Calculations on BBe₄ (space group P4/nmm, No. 129) with LAK yield an average volume per atom of 7.8 Å^3/atom. Experiment gives it a volume of 8.00 Å³/atom (diffraction). With PET-OMATPES (a learned potential that was trained on r2SCAN), at its own relaxed structure and not DFT's, we obtain for cubic Laves phase LaPt₂ an average volume per atom of 19.9 Å^3/atom. In experiments on LaPt2 (Fd-3m), the volume is 19.43 Å³/atom (diffraction). Calculations on Na₂O₃S (space group P3̄, No. 147) with r2SCAN+D4 yield an average volume per atom of 12.8 Å^3/atom. Experiment gives it a volume of 13.10 Å³/atom (diffraction). With vdW-DF3-opt2, we obtain for AuI₃Rb (space group C2/m, No. 12) an average volume per atom of 39.4 Å^3/atom. When it is measured, the volume is 40.85 Å³/atom (295 K, diffraction). Calculations on SbAs (space group R3m) with SCAN yield an average volume per atom of 25.3 Å^3/atom. In experiments on SbAs (R-3m), the volume is 25.35 Å³/atom (diffraction). With r2SCAN+D3, we obtain for Ru₃Sn₇ (space group Im3̄m, No. 229) an average volume per atom of 20.4 Å^3/atom. In the lab, it shows a volume of 20.46 Å³/atom (293 K, diffraction). Calculations on H₃InO₃ (space group R3̄, No. 148) with DFT (r2SCAN) yield an average volume per atom of 9.1 Å^3/atom. Calculations on NaS₂Yb (space group R3̄m, No. 166) with optB88-vdW yield an average volume per atom of 22.1 Å^3/atom. Experimentally, it has a volume of 21.68 Å³/atom (293 K, diffraction).